First-principles data

| compound | symmetry | case | experiment | functional | remark | result |
|---|---|---|---|---|---|---|
| As₂SSe₂ | C2/m, #12 | external pressure of 1 GPa | - | vdW-DF-cx | - | reciprocal of the direction-averaged inverse hole effective mass 0.319 m0 |
| TiRhCoTl | I4̄m2, #119 | - | - | DFT-LDA | - | DOS within ~0.4 eV of EF 0.799 states/eV per atom; highest spin magnetic moment among all atomic sites 0.878 μ_B |
| Ca₈Co | Fm3̄m, #225 | - | - | TPSS | - | calculated band gap 0.00 eV |
| ordered Sn₀.₈Ge₀.₂S₀.₈Se₁.₂ | P3m1, #156 | uniaxial [0001] strain of +1.2% | - | r2SCAN+D3(BJ) | - | calculated band gap 0.25 eV |
| NbW3S3Se5 | P3m1 | at 2 GPa | - | GFN1-xTB (tight binding) | - | mean atomic volume 17.2 Å³ per atom |
| CsNa₂NbSe₄ | I4̄2m, #121 | - | - | DFT (PBEsol) | - | GH 5.70 GPa; Hill-averaged Young's modulus 15.53 GPa; c11 37.82 GPa; c12 17.34 GPa; c13 10.68 GPa |
| Ru₉Ni | P6̄m2, #187 | - | - | GFN1-xTB (tight binding) | - | bulk modulus K 176 GPa |
| dichlorodifluoromethane | Fdd2, #43 | external pressure of 1 GPa | - | r2SCAN+D3(BJ) | - | CBM effective mass 2.31 m0 |
| La₂Rh₄FeP₃ | P4̄m2, #115 | - | - | PET-OMat-S (machine-learned potential) | - | frequency of the lowest Γ-point optical mode (negative values denote imaginary frequencies) 87.83 1/cm |
| In8Sb2AsP3 | Pm | - | - | DFT (r2SCAN) | - | θD^el 231.9 K |
| Ca₂MnO₃ | Immm, #71 | uniaxial [010] strain of +1.2% | - | DFT (r2SCAN) | - | CBM effective mass 1.03 m0 |
| PtCu₃ | Pmm2, #25 | - | - | revTPSS | doubtful | Fermi-surface average of vF 6.430 10⁵ m/s |
| WMoRuNi | Pmm2 | -0.8% uniaxial strain along [010] | - | AM05 | - | DOS within ~0.2 eV of EF 0.936 states/eV per atom; Fermi-surface average of vF 3.443 10⁵ m/s; ΔE vs. the undeformed cell 1.087 meV per atom; σ_uniaxial (tensile > 0) -3.324 GPa |
| ordered Sn₁.₅Si₁.₅N₄ | C2, #5 | +1.5% strain along [001], no Poisson relaxation | - | GW (G0W0 from r2SCAN) | - | calculated band gap 2.75 eV |
| CuAgSc2S3Te | Cm | - | - | vdW-DF | - | CBM effective mass 1.06 m0 |
| half-Heusler TiPtGe | - | biaxially strained by -1.2% in the (110) plane | - | DFT (PBEsol) | doubtful | CBM effective mass 0.52 m0 |
| Cs₂LiFeC₆N₆ | Fm3̄m, #225 | - | volume 18.46 Å³/atom (diffraction) | MACE-MPA-0 (machine-learned potential) | - | mean atomic volume 18.0 Å³ per atom |
| Sr₂PtAuAl₁₂ | I4/mmm, #139 | - | - | hybrid DFT (HSE06) | - | mean atomic volume 20.2 Å³ per atom |
| Hf₂ZrW₃N₆ | P6̄2m, #189 | - | - | MS-B86bl | - | DOS within ~0.4 eV of EF 0.185 states/eV per atom |
| Co₃PdPt₂ | Amm2, #38 | - | - | HISS | - | net magnetic moment μ 1.27 μB per atom |
| AgCu8 | P-31m | +1% uniaxial strain along [1-100] | - | DFT (r2SCAN) | - | mean atomic volume 12.2 Å³ per atom |
| Cu₆ZnO₈ | Fm3̄m, #225 | uniaxial [111] strain of -1.5% | - | SevenNet-l3i5 (machine-learned potential) | - | ΔE vs. the undeformed cell 0.641 meV per atom; σ_uniaxial (tensile > 0) -1.085 GPa |
| Hf₂SnS₄Se₂ | P3m1, #156 | - | - | OFR2 | - | CBM effective mass 0.49 m0 |
| In2Al2Ga2Te5Se | Cm | +4.5% uniaxial strain along [010] | - | HSE06+D3 | - | longest Ga–neighbour distance in the first coordination sphere 2.721 Å; ⟨ε⊥⟩ -1.460 % |
| theta-tantalum nitride | P6̄m2, #187 | - | volume 10.78 Å³/atom (diffraction) | HSE03 | - | mean atomic volume 10.7 Å³ per atom |
| CsYMnCl6 | P312 | - | - | DD-r2SCANH | - | net magnetic moment μ 0.56 μB per atom |
| Na₂AgRhCl₆ | Fm3̄m, #225 | - | - | SCAN | - | CBM effective mass 0.44 m0 |
| Ta₂TiSi₂C₅ | P3m1, #156 | P3m1 ordered phase, 30% dissimilar pairs | - | DFT (r2SCAN) | - | DOS within ~0.4 eV of EF 0.260 states/eV per atom; energy relative to the P3m1 ordering with 20% unlike pairs 17.84 meV per atom |
| Pd₈CuAgIn₆ | I4/mmm, #139 | - | - | DFT (r2SCAN) | - | mean atomic volume 16.8 Å³ per atom |
| C₅H₅FIN | P2₁/m, #11 | external pressure of 3 GPa | - | r2SCAN+D3(BJ) | - | mean atomic volume 11.1 Å³ per atom |
| C14H20CuF12N2O2 | P2/c | - | volume 10.31 Å³/atom (295 K, diffraction) | r2SCAN+D3(BJ) | - | mean atomic volume 9.5 Å³ per atom |
| ScTaNb | P3m1 | - | - | MACE-MPA-0 (machine-learned potential) | without LO-TO splitting | highest optical phonon frequency at Γ 150 1/cm |